First-principles data

r2SCAN run on Pb4HgSe2Te3 (I4mm) finished: volume per atom = 32.0 Å^3/atom
PBEsol run on CsCl-type CoSi (Pm-3m), -1.6% uniaxial strain along [001] finished: electronic density of states near the Fermi level (within about 0.2 eV) = 0.854 states/eV per atom, ⟨vF⟩ = 2.549 10⁵ m/s, degree of spin polarisation around EF = -48.93 %, highest spin moment of any atom = 0.457 Bohr magnetons, strain-induced change in total energy = -0.629 meV atom⁻¹, σ (uniaxial, tension positive) = -0.281 GPa
r2SCAN run on Ba3RhC3N3 (P63/m), +0.8% uniaxial strain along [11-20] finished: hole eff. mass (directional harmonic avg.) = 1.431 mₑ, strain-induced change in total energy = 0.223 meV atom⁻¹, σ (uniaxial, tension positive) = 0.485 GPa
r2SCAN run on trigonal Al₂GaP₃ (P3m1, no. 156), +0.8% uniaxial strain parallel to [0001] finished: volume per atom = 20.5 Å^3/atom
PBEsol run on Ni2AuCuSn4 (P-3m1) finished: electronic density of states near the Fermi level (within about 0.2 eV) = 0.425 states/eV per atom, G_Hill = 44.62 GPa, modulus of elasticity (Hill average) = 118.2 GPa, elastic stiffness constant C11 = 156.5 GPa, elastic stiffness constant C12 = 95.18 GPa, elastic stiffness constant C13 = 81.44 GPa
PET-OMat-S (machine-learned potential) run on hexagonal GaZnNb (P6₃/mmc, no. 194) finished: elastic stiffness constant C44 = 93.84 GPa, polycrystalline Poisson's ratio ν (Hill average) = 0.297, speed of sound (longitudinal, polycrystalline) = 5.220 km/s, transverse sound velocity vt of the polycrystalline aggregate = 2.806 km/s, elastic Debye temperature θD = 370.4 K
MS-B86bl run on cubic Zn₃BeSe₄ (P-43m, no. 215), +3% uniaxial strain parallel to [001] finished: electron band mass = 0.15 mₑ
HSE06 run on monoclinic ZrMgLi₂SeS₃ (Pm, no. 6) finished: electron band mass = 0.42 mₑ
PET-OMat-S (machine-learned potential) run on rhombohedral GaMgAg₂La₄ (R-3m, no. 166) finished: elastic stiffness constant C44 = 5.94 GPa, polycrystalline Poisson's ratio ν (Hill average) = 0.400, speed of sound (longitudinal, polycrystalline) = 3.023 km/s, transverse sound velocity vt of the polycrystalline aggregate = 1.234 km/s, elastic Debye temperature θD = 135.9 K
HSE06 run on rhombohedral Sc₄Sr₃O₉ (R3, no. 146), in the unit cell of Sr₃Lu₄O₉ finished: average nearest-neighbor distance = 2.224 Å, ⟨d⟩ from the Sc site to its 6 NNs = 2.217 Å
HSE06 run on tetragonal ZnCdMg₂Te₄ (I-42m, no. 121) finished: a = 6.411 Å, lattice parameter c = 25.58 Å, mass per unit volume = 4.655 g/cm^3, average nearest-neighbor distance = 2.727 Å, shortest Te–neighbor distance in the first coordination shell = 2.676 Å, longest Te bond length in the first coordination shell = 2.832 Å
HSE06 run on hexagonal LuCaNaH₆ (P-6, no. 174) finished: a = 5.772 Å, lattice parameter c = 3.406 Å, mass per unit volume = 4.125 g/cm^3, average nearest-neighbor distance = 2.195 Å, shortest H–neighbor distance in the first coordination shell = 2.175 Å, longest H bond length in the first coordination shell = 2.604 Å
PBEsol run on cubic SnCdLi₂ (Fm-3m, no. 225) finished: elastic stiffness constant C44 = 43.67 GPa, polycrystalline Poisson's ratio ν (Hill average) = 0.290
rVV10 run on cubic Ga₄Mn (Im-3m, no. 229) (remark: not the ground state) finished: electronic density of states near the Fermi level (within about 0.2 eV) = 0.420 states/eV per atom, degree of spin polarisation around EF = 49.07 %, highest spin moment of any atom = 0.668 Bohr magnetons [lab value: ordered moment = 0.8 μB (cubic PtHg4 type, for Mn, 1.5 K, neutron powder diffraction)]
r2SCAN run on tetragonal Mn₃SrO₄ (P4/mmm, no. 123), in the unit cell of SrCu₃O₄ finished: electronic density of states near the Fermi level (within about 0.2 eV) = 0.309 states/eV per atom, highest spin moment of any atom = 3.687 Bohr magnetons
PBEsol run on rhombohedral VLiC₂O₆ (R-3, no. 148) finished: electronic density of states near the Fermi level (within about 0.2 eV) = 0.524 states/eV per atom, degree of spin polarisation around EF = 100 %, highest spin moment of any atom = 1.625 Bohr magnetons
r2SCAN run on NbWRu2Ni4Si10 (C2), at 1.5 GPa finished: volume per atom = 14.2 Å^3/atom
LDA run on orthorhombic Pb₃Sn₂Si₃ (Amm2, no. 38) (remark: doubtful: the k-mesh, or the interpolation on it, may be too coarse) finished: electronic density of states near the Fermi level (within about 0.2 eV) = 0.145 states/eV per atom
PBEsol run on Ga3Al2P4Sb (R3m) finished: G_Hill = 40.07 GPa, modulus of elasticity (Hill average) = 101.8 GPa, elastic stiffness constant C11 = 130.2 GPa, elastic stiffness constant C12 = 48.00 GPa, elastic stiffness constant C13 = 39.55 GPa, elastic stiffness constant C33 = 151.9 GPa
optB86b-vdW run on Rh3Cu2 (R-3m) finished: electronic density of states near the Fermi level (within about 0.2 eV) = 1.069 states/eV per atom
r²SCAN-L run on rhombohedral NiCo (R-3m, no. 166), 9 GPa finished: volume per atom = 10.3 Å^3/atom
MACE-MPA-0 (machine-learned potential) run on cubic plutonium monobismuthide (Fm-3m, no. 225) finished: speed of sound (longitudinal, polycrystalline) = 2.516 km/s, transverse sound velocity vt of the polycrystalline aggregate = 1.342 km/s, elastic Debye temperature θD = 138.2 K
AM05 run on R-niobium(V) oxide finished: computed lowest direct bandgap = 2.896 eV [lab value: Nb2O5 (orthorhombic, Pbam): band gap = 3.5 eV]
TASK run on cubic GaPtTiLi (F-43m, no. 216), in the unit cell of LiZrPtGa finished: optical absorption threshold at 10 per micron = 1.699 eV, spectral reflectance at 589 nm = 60.14 %, n(589 nm) = 5.372, extinction coefficient κ (λ = 589 nm) = 3.648, n(193 nm) = 1.066, extinction coefficient κ (λ = 193 nm) = 2.454